DFT results

Crystal, Symmetry, Case, Theory, Remark, Result, measured
trigonal ordered Mg0.5Cd0.5S, #156, "(11-20)-oriented surface, slab thickness = 8.1 Å", PET-OMAD-S (machine-learned potential), -, surface formation energy 0.5 J m⁻², -
wurtzite zinc sulphide, #186, "(11-20)-oriented surface, slab thickness = 5.7 Å", PBEsol, -, E_vac − E_CBM 3.4 eV, ZnS (phase not stated): electron affinity = 3.8 eV
monoclinic CsK3Ag2Bi2 intermetallic, #6, -, PBEsol, -, V/N 36 Å^3/atom, -
tetragonal Ba2Ca2Hf3TiO12, #81, -, MACE-MPA-0 (machine-learned potential), -, enthalpy of formation -3.4 eV atom⁻¹, -
tetragonal WPO5, #129, -, r²SCAN, -, V/N 11 Å^3/atom, WPO5 (Pna21): volume = 13.67 Å³/atom (diffraction)
monoclinic Zn3GaBN4, #9, -, PBEsol, -, ρ_calc 4.976 g cm⁻³; avg. NN distance rNN 1.754 Å; a-axis length 13.61 Å; b-axis lattice constant 6.174 Å; unit cell dimension c 5.310 Å; lattice parameter β (conventional cell) 95.67 degrees, -
trigonal Cu3Zn2Pd intermetallic, #164, -, PET-MAD-S 1.6 (machine-learned potential), -, highest Γ-point phonon frequency of the simulation cell 227.3 cm-1, -
cubic Ca6N2SbAs, #225, "neutral calcium self-interstitial (Ca(i)), simulation box of 30 atoms", PBE, "doubtful: the moment doesn't fit the electron count, so bands are partly filled on this k-mesh", total spin moment per cell 0.732 Bohr magnetons; highest spin magnetic moment among all atomic sites 0.060 Bohr magnetons, -
hexagonal MoN (molybdenum mononitride), #194, "neutral vacancy on the nitrogen sublattice (VN), in the nitrogen-rich limit, using a cell of 32 atoms", PBE, -, formation enthalpy 1.2 eV, -
HfZr2SnS8, Cm, "sheet, 2 layers", r2SCAN+D3(BJ), -, energy of cleavage 0.3 J m⁻², -
1T-PtSSe, -, -, PBEsol, doubtful, average DOS within approximately ±0.2 eV of the Fermi level 0.173 states/eV per atom, -
Na2PtC2, P-3m1, "neutral C vacancy, 30-atom cell, from the pure elements", r2SCAN+rVV10, -, formation enthalpy 4.0 eV, -
B19 TiPt, -, "(100)-oriented surface, slab thickness = 6.9 Å", PBEsol, -, E_vac − EF 4.2 eV, -
trigonal SnGe2SeTe2, #156, "(11-20)-oriented surface, slab thickness = 4.2 Å", HSE06@PBE, -, calculated Eg (direct) 1.121 eV, -
orthorhombic titanium chromium oxide (TiCrO4), #31, "(100)-oriented surface, slab thickness = 5.8 Å", WC, doubtful: it includes the strain energy of another functional's geometry, surface formation energy 1.2 J m⁻², -
SnGeSi2O8, C2, -, LDA, -, incompressibility 18 GPa, -
zinc-blende Si0.5Ge0.5, -, "(110)-oriented surface, H-passivated thin film, t = 7.9 Å", LDA, -, calculated bandgap 1.2 eV, "Si0.5Ge0.5 (alloy, amorphous): optical gap = 1.45 eV (film, hydrogenated a-Si,Ge:H, about 50 at.% Ge, glow discharge, Tauc plot)"
hcp sodium, -, "(0001)-oriented surface, slab thickness = 15.5 Å", r2SCAN+D3(BJ), -, average DOS within approximately ±0.2 eV of the Fermi level 0.473 states/eV per atom, -
orthorhombic Cd4SSeTe2, #25, -, LDA, -, hole conductivity effective mass (directional harmonic mean) 0.111 m_e; isotropic shear modulus μ (Hill approximation) 15.77 GPa; VRH Young's modulus 42.94 GPa, -
wurtzite indium(III) arsenide, #186, -, SevenNet-l3i5 (machine-learned potential), -, V/N 30 Å^3/atom, InAs (F-43m): volume = 27.79 Å³/atom (diffraction)
monoclinic tantalum niobium carbide (Ta2NbC3), #12, "phosphorus at the carbon position (PC) (site 2 of 2), substituted fraction x = 1/15", r2SCAN+SOC, doubtful: it includes the strain energy of another functional's geometry, substitutional energy 1.8 eV, -
A15 V3Ir, Pm-3n, "Mn substituting for Ir, 1 in 8", r²SCAN, doubtful: it includes the strain energy of another functional's geometry, substitutional energy 1.8 eV, -
monoclinic zirconium tantalum carbide (Zr3Ta4C7), #12, -, r²SCAN, -, average DOS within approximately ±0.4 eV of the Fermi level 0.270 states/eV per atom, -
monoclinic MnPSe3 (manganese phosphorus triselenide), #12, "2D sheet, 2L", rev-vdW-DF2, -, energy of cleavage 0.3 J m⁻², -